DFT results

| crystal | symmetry | case | functional | remark | result | experimental value |
|---|---|---|---|---|---|---|
| rock-salt HfC | - | - | PBEsol | - | unit-cell parameter a 4.607 angstrom; density ρ 12.94 g/cm3; nearest-neighbor distance averaged over all atoms 2.304 angstrom | a = 4.64 Å (powder, X-ray diffraction), density = 12.67 g/cm³ (NaCl type, X-ray density) |
| rhombohedral Ta$_2$VB$_6$ | R-3m | - | PET-OMAD-S (machine-learned potential) | - | V/N 9 Å³ per atom | - |
| GaSb | - | at 6 gigapascals | PBEsol | - | arithmetic mean of the Voigt and Reuss shear moduli 33.47 GPa; Young's modulus (Voigt–Reuss–Hill average) 87.98 GPa; elastic constant C$_{11}$ 108.8 GPa; elastic constant C$_{12}$ 64.05 GPa; elastic constant C$_{44}$ 43.87 GPa | GaSb (F-43m) at ambient pressure: C44 = 43.4 GPa; GaSb (cubic, F-43m) at ambient pressure: Young's modulus = 76 GPa (298 K), C11 = 88.34 GPa, C12 = 40.33 GPa (single crystal, 298 K); GaSb (zincblende, F-43m) at ambient pressure: shear modulus = 35.4 GPa (isotropic polycrystal average) |
| cubic Cu$_3$SbTe$_4$ | P-43m | - | LDA | - | density of states within about 0.2 eV of the Fermi energy 0.510 states/eV per atom; arithmetic mean of the Voigt and Reuss shear moduli 22.75 GPa; Young's modulus (Voigt–Reuss–Hill average) 60.53 GPa; elastic constant C$_{11}$ 87.76 GPa; elastic constant C$_{12}$ 45.32 GPa; elastic constant C$_{44}$ 23.83 GPa | - |
| cubic Ga$_4$SbN$_3$ | P-43m | - | PET-OMAD-S (machine-learned potential) | - | K$_0$ 117 GPa | - |
| Be2C | Fm-3m | +1.6% uniaxial strain along [111] | PBEsol | - | unit-cell parameter a 4.328 angstrom; density ρ 2.462 g/cm3; nearest-neighbor distance averaged over all atoms 1.866 angstrom; smallest first-neighbour distance of carbon 1.866 angstrom; longest C–neighbour distance in the first coordination sphere 1.899 angstrom; average lateral strain -0.187 % | unstrained Be2C (antifluorite, Fm-3m): density = 2.43 g/cm³; unstrained Be2C (fluorite type, Fm-3m): a = 4.342 Å |
| rock-salt YSe | Fm-3m | +1% biaxial strain in the (001) plane | PBEsol | - | density ρ 5.945 g/cm3; nearest-neighbor distance averaged over all atoms 2.840 angstrom; smallest first-neighbour distance of selenium 2.840 angstrom; longest Se–neighbour distance in the first coordination sphere 2.873 angstrom; lattice strain Δd/d$_0$ of the (001) planes -0.153 % | - |
| hexagonal MgSc$_3$B$_8$ | P6/mmm | - | PBEsol | doubtful | elastic constant C$_{12}$ 54.76 GPa | - |
| B3 ZnO | - | uniaxially strained by -3% along [111] | PBE | - | calculated bandgap energy 0.7 eV | unstrained ZnO (zinc blende, F-43m): band gap = 3.27 eV |
| tetragonal AlB$_2$N$_3$ | I-4m2 | (001) in-plane biaxial strain of +1.6% | revPBE | - | m$_e$* 0.40 m0 | - |
| zinc-blende CdSe | - | (111) in-plane biaxial strain of +1.6% | Stillinger-Weber (force field) | - | V/N 28 Å³ per atom | unstrained CdSe (P63mc): volume = 28.05 Å³/atom (diffraction) |
| NaTl-type LiAl | - | - | PBEsol | doubtful | electron-phonon resistivity at 300 K 35 micro-ohm cm | resistivity = 10 μΩ cm (NaTl type, approximate value) |
| cubic LaZn | Pm-3m | - | LDA (VWN) | - | density of states within about 0.2 eV of the Fermi energy 1.011 states/eV per atom; average v$_F$ 4.424 10⁵ m/s | - |
| hexagonal Na$_3$P | P6$_3$/mmc | - | r2SCAN | - | V/N 23 Å³ per atom | volume = 23.32 Å³/atom (165 K, diffraction) |
| hcp Re | P63/mmc | +2.4% biaxial strain in the (0001) plane | AM05 | - | V/N 15 Å³ per atom | unstrained Re (P63/mmc): volume = 14.71 Å³/atom (diffraction) |
| CdBeSSe | P3m1 | - | PBE | - | minimum optical phonon frequency ω$_{min}$ at the Γ point (imaginary modes negative) 76.92 1/cm | - |
| cubic NiAg$_2$Al | F-43m | - | PBE | doubtful: it includes the strain energy of another functional's geometry | ΔE$_f$ 0.0 eV per atom | - |
| trigonal Hf$_2$TiC$_3$ | P-3m1 | - | r2SCAN | without LO-TO splitting | maximum zone-center phonon frequency (no LO-TO splitting) 690 1/cm | - |
| SrRh2Ge2 | I4/mmm | - | PBE | - | density of states within about 0.2 eV of the Fermi energy 0.316 states/eV per atom | - |
| trigonal InAlNSb | P3m1 | - | PBE | doubtful | density of states within about 0.2 eV of the Fermi energy 0.193 states/eV per atom; average v$_F$ 5.148 10⁵ m/s | - |
| trigonal Li$_2$ZrN$_2$ | P-3m1 | (0001) in-plane biaxial strain of +0.8% | LDA | - | directionally averaged hole effective mass (harmonic mean) 0.492 m0; strain-induced change in total energy 1.397 meV per atom; mean in-plane stress σ$_∥$ (positive = tensile) 3.299 GPa | - |
| orthorhombic Al$_2$BP$_3$ | Imm2 | - | PET-OMAD-S (machine-learned potential) | - | longitudinal sound velocity v$_l$ (polycrystalline) 8.309 km s⁻¹; transverse wave speed c$_T$ in a polycrystalline solid 4.724 km s⁻¹; elastic Debye temperature θ$_D$ 606.4 K | - |
| hexagonal NiSb | P6$_3$/mmc | constrained to the NiAs lattice | PBEsol | - | magnetic moment 0.0 μB per atom | - |
| BN | F-43m | +1.2% uniaxial strain along [110] | PBEsol | - | V/N 6 Å³ per atom | unstrained BN (F-43m): volume = 5.91 Å³/atom (diffraction) |
| fluorite-type TiH$_2$ | - | at 4 gigapascals | PBEsol | - | V/N 7 Å³ per atom | TiH2 (Fm-3m) at ambient pressure: volume = 7.42 Å³/atom (diffraction) |
| trigonal In$_2$GaN$_3$ | P-3m1 | +3% biaxial (0001) strain at constant perpendicular cell length | MACE-MPA-0 (machine-learned potential) | - | minimum optical phonon frequency ω$_{min}$ at the Γ point (imaginary modes negative) -102.8 1/cm | - |
| rock-salt TlCl | Fm-3m | - | PBE0 | - | calculated bandgap energy 3.6 eV | TlCl (Pm-3m): band gap = 3.22 eV (indirect) |
| O3-NaCoO$_2$ | - | - | LDA | - | calculated minimum direct energy gap 0.919 eV | - |
| fcc ScH$_2$ | - | - | r2SCAN | - | density of states within about 0.2 eV of the Fermi energy 0.223 states/eV per atom; average v$_F$ 5.921 10⁵ m/s; arithmetic mean of the Voigt and Reuss shear moduli 75.03 GPa; Young's modulus (Voigt–Reuss–Hill average) 180.5 GPa; elastic constant C$_{11}$ 181.2 GPa; elastic constant C$_{12}$ 61.18 GPa | - |
| tetragonal Al$_4$NAs$_3$ | I-42m | - | HSE06@PBE | - | calculated minimum direct energy gap 1.443 eV | - |
| MoWC2 | P-3m1 | - | rSCAN | doubtful | average v$_F$ 3.685 10⁵ m/s | - |
| B1 PbTe | - | - | GLLB-SC | - | calculated minimum direct energy gap 1.337 eV | smallest direct gap = 0.32 eV (rocksalt, 300 K, direct) |